Calculated properties

[TM] Ag1 Hf1 Mg1 Zr1 (No. 99): V/N = 21 Å³/atom
[v2-sregTM] C1 N3 Ti2 Zr2 (No. 160): DOS near E_F (about ±0.2 eV) = 0.353 states/eV per atom
[PET-OMat-S (machine-learned potential)] Hf2 Ir5 Mn1 (No. 38): lowest Γ-point phonon frequency excluding acoustic modes (imaginary reported as negative) = 68.47 cm⁻¹
[DFT-PBEsol] ordered In0.75Ga0.25P (No. 38), biaxial ε_∥ = +1.5%, (001) plane: V/N = 24 Å³/atom
[DFT (LDA)] C18H4F4N4S4 (P-1), at 4.5 GPa: hole effective mass (harmonic mean over directions) = 1.291 mₑ
[HISS+SOC] C26H10N4S4 (No. 2): calculated min. direct gap = 1.040 eV
[PET-OMat-S (machine-learned potential)] In2 N1 Zr6 (No. 123): bulk modulus K = 113 GPa
[rev-vdW-DF2] F2 Fe1 S6 (No. 2), ferromagnetic configuration: net magnetic moment μ = 0.4 μB/atom
[DFT-r2SCAN] C2 Ge2 Pb1 (No. 12): mean first-shell distance at the Pb site = 2.609 Å
[DFT-PBEsol] Ni8AgAu3 (P-6m2) (remark: doubtful: two programs disagree under PBEsol): near-E_F spin polarization = -45.60 %
[DFT-PBEsol] ordered TaW0.25Mo0.75 (No. 12): V/N = 16 Å³/atom
[r²SCAN+rVV10] Ca2 Cl1 Cr1 O3 (No. 129): V/N = 14 Å³/atom
[MACE-MPA-0 (machine-learned potential)] Au4 Cu1 Sn4 (No. 121): modulus of rigidity (Hill average) = 9.09 GPa, Hill-averaged Young's modulus = 26.04 GPa, C11 = 91.84 GPa, C12 = 49.42 GPa, C13 = 49.94 GPa, C33 = 94.42 GPa
[DFT-HSE06] As3 H4 Mn1 N1 S6 (No. 146), biaxial ε_∥ = +1.5%, (0001) plane: calculated energy band gap = 3.0 eV; vs expt.: unstrained As3 H4 Mn1 N1 S6 (R3): band gap 2.08 eV (optical absorption edge)
[PET-MAD-S 1.6 (machine-learned potential)] Au2 Bi1 Sn1 (No. 38): configurational energy (Pmmn ordering taken as zero) = 11.26 meV atom⁻¹
[PET-MAD-S 1.6 (machine-learned potential)] As4 Cu2 Sr3 Zn2 (No. 164): V/N = 22 Å³/atom
[DFT-r2SCAN] Br6 Ca1 Pb1 Rb2 (No. 225): hole effective mass (harmonic mean over directions) = 1.140 mₑ
[BEEF-vdW] Ca2 Fe1 Ni3 P4 (No. 115) (remark: not the ground state; doubtful: it includes the strain energy of another functional's geometry): E_form = -0.7 eV per atom
[DFT (LDA)] Rh1 Ta1 (No. 11): DOS near E_F (about ±0.2 eV) = 0.664 states/eV per atom, average Fermi velocity = 4.708 10⁵ m/s
[DFT-HSE06] NiAs-type NbS (P63/mmc), started as NiAs type: calculated energy band gap = 0.0 eV
[DFT-HSE06] Ag2 O4 Pb1 Si1 (No. 82), P = 8 GPa: unit cell dimension a = 6.041 Å, lattice constant c = 5.922 Å, mass density = 7.914 g cm⁻³, mean NN distance = 1.908 Å, shortest bond length from Pb to its first coordination sphere = 2.402 Å, maximum distance from Pb to its first-shell neighbors = 2.402 Å
[MACE-MPA-0 (machine-learned potential)] C5 Si5 Sn6 (No. 156): lowest Γ-point phonon frequency excluding acoustic modes (imaginary reported as negative) = 27.33 cm⁻¹
[DFT-HSE06] Hf3Co2Ni2Si5 (Pmm2): DOS near E_F (about ±0.4 eV) = 0.355 states/eV per atom
[DFT-PBEsol] Cr1 Mg2 N4 Ta1 (No. 10), -1.5% uniaxial deformation along [100]: largest on-site spin moment = 2.383 μ_B, strain energy = 2.978 meV atom⁻¹, uniaxial stress σ (positive in tension) = -6.344 GPa